[DFT-r2SCAN] Mn8CrVHf6 (space group I4/mmm, tetragonal) (remark: doubtful): near-Fermi-level density of states (DOS, window half-width ≈ 0.4 eV) = 0.928 states/eV per atom, DOS spin polarization near E_F = -47.22 %, maximum atom-resolved spin moment = 3.551 Bohr magnetons
[DFT-r2SCAN] VMoN2 (space group P-6m2): volume = 9.3 Å³ per atom
[r2SCAN+D3(BJ)] Bi2Te3 (space group C2/m, monoclinic): average Bi-site bond length (6 nearest neighbors) = 3.154 Å
[DFT-r2SCAN] Re2Mo2S5TeSe2 (space group Pm, monoclinic), +1% uniaxial strain along [100]: near-Fermi-level density of states (DOS, window half-width ≈ 0.4 eV) = 0.414 states/eV per atom
[EAM (force field)] Ni9Pt2Co (space group P4/mmm, tetragonal), +1.6% uniaxial strain along [100]: volume = 11.3 Å³ per atom
[DFT-HSE06] Na6AsPS8 (space group Pm, monoclinic), -2% uniaxial strain along [001]: calculated min. direct gap = 3.499 eV
[SevenNet-0 (machine-learned potential)] BiScY2S6 (space group C2/m, monoclinic): Hill-averaged shear modulus G_H = 28.22 GPa, Young's modulus (Voigt–Reuss–Hill average) = 73.60 GPa, Hill-averaged Poisson ratio = 0.304, speed of sound (longitudinal, polycrystalline) = 4.695 km s⁻¹, v_t (polycrystal) = 2.491 km s⁻¹, Debye characteristic temperature from elastic data = 292.3 K
[DFT-PBEsol] Cu2PtNiAl4 (space group Imma): formation enthalpy = -0.54 eV/atom
[SevenNet-l3i5 (machine-learned potential)] ScAu2LaO4 (space group C2/m, monoclinic): Hill-averaged shear modulus G_H = 25.29 GPa, Young's modulus (Voigt–Reuss–Hill average) = 70.32 GPa, Hill-averaged Poisson ratio = 0.390, speed of sound (longitudinal, polycrystalline) = 4.226 km s⁻¹, v_t (polycrystal) = 1.794 km s⁻¹, Debye characteristic temperature from elastic data = 235.1 K
[SevenNet-l3i5 (machine-learned potential)] Al2CoCu (space group P4/mmm, tetragonal) (remark: without LO-TO splitting): ω_max(Γ) = 313 cm⁻¹
[DFT-r2SCAN] Be4RbP3 (space group R-3m, rhombohedral): electron band mass = 0.34 m_e
[r2SCAN-L] VPt3 (space group Pm-3m): volume = 15.1 Å³ per atom [expt.: volume 14.59 Å³/atom (diffraction)]
[DFT-PBEsol] CdMnS2 (space group R3m) (remark: not the ground state): volume = 22.9 Å³ per atom
[r2SCAN+D3(BJ)] Ga3AlN2As2 (space group R3m, rhombohedral): calculated E_g = 0.00 eV
[HLE16] C13H10N4S5 (space group C2) (remark: doubtful): electron band mass = 2.75 m_e
[PET-OMat-S (machine-learned potential)] Rh2Ni4In7Sn (space group Pm) (remark: without LO-TO splitting): ω_max(Γ) = 209 cm⁻¹
[MS-B86bl] SnCa2O4 (space group Pbam, orthorhombic), +3% biaxial strain in the (010) plane: volume = 14.0 Å³ per atom [expt.: unstrained SnCa2O4 (Pbam): volume 13.02 Å³/atom (diffraction)]
[DFT-PBEsol] wurtzite GaP (space group P63mc, hexagonal), +3.38% shear strain between [1-100] and [11-20]: electron band mass = 0.33 m_e [expt.: GaP (F-43m): electron mass 0.25 m_e (n-type, cyclotron mass, B along [100], pulsed-field cyclotron resonance)]
[PET-OMat-S (machine-learned potential)] Cu2AgRbH4 (space group F-43m, cubic): formation enthalpy = 0.20 eV/atom
[DFT-r2SCAN] MoZrSi (space group Pnma, orthorhombic), -2% biaxial strain in the (100) plane: calculated E_g = 0.00 eV
[WC] Y2LaB6 (space group R-3m, rhombohedral), +3% biaxial strain in the (0001) plane, other dimensions held: near-Fermi-level density of states (DOS, window half-width ≈ 0.2 eV) = 0.424 states/eV per atom
[MACE-MPA-0 (machine-learned potential)] Cu3CoSc4 (space group P4/mmm, tetragonal): elastic tensor component C44 = 42.74 GPa, Hill-averaged Poisson ratio = 0.287, speed of sound (longitudinal, polycrystalline) = 5.197 km s⁻¹, v_t (polycrystal) = 2.839 km s⁻¹, Debye characteristic temperature from elastic data = 368.2 K
[mBEEF] RuMo2Ti2 (space group I4/mmm, tetragonal), -1.2% uniaxial strain along [100]: near-Fermi-level density of states (DOS, window half-width ≈ 0.2 eV) = 0.463 states/eV per atom, strain-induced change in total energy = 3.208 meV per atom, uniaxial stress (tension positive) = -4.628 GPa
[DFT-HSE06] Ni5Ru4 (space group I4/mmm, tetragonal) (remark: without LO-TO splitting): ω_max(Γ) = 275 cm⁻¹
[DFT-r2SCAN] Nb2Zr2Ge3 (space group C2/m, monoclinic): formation enthalpy = -0.49 eV/atom
[AM05] SnPd2Ag3 (space group C2, monoclinic), at 7.5 GPa: calculated E_g = 0.00 eV
[r2SCAN+D3(BJ)] C3H6N8 (space group P-1, triclinic), at 1.5 GPa: lattice parameter a = 6.033 Å, b = 6.866 Å, cell length c = 7.791 Å, crystal density = 1.915 g cm⁻³, mean nearest-neighbour (NN) spacing = 1.165 Å, minimum first-shell coordination distance d_min of C = 1.305 Å
[DFT-r2SCAN] Cr2VTiN4 (space group Pmmm, orthorhombic): maximum first-shell N–neighbour separation r_max = 2.107 Å
[LC-ωPBE] PF3 (space group Ama2, orthorhombic), +0.75% biaxial strain in the (100) plane: calculated min. direct gap = 13.42 eV
[r2SCAN+SOC] ZrPt6Pd2 (space group Imm2, orthorhombic): near-Fermi-level density of states (DOS, window half-width ≈ 0.2 eV) = 0.830 states/eV per atom
[DFT-r2SCAN] MoPbO4 (space group I41/amd, tetragonal): volume = 17.2 Å³ per atom [expt.: MoPbO4 (I41/a): volume 14.90 Å³/atom (diffraction)]
[HSE12s] AlMo3Nb3Hf (space group R3, rhombohedral): calculated E_g = 0.00 eV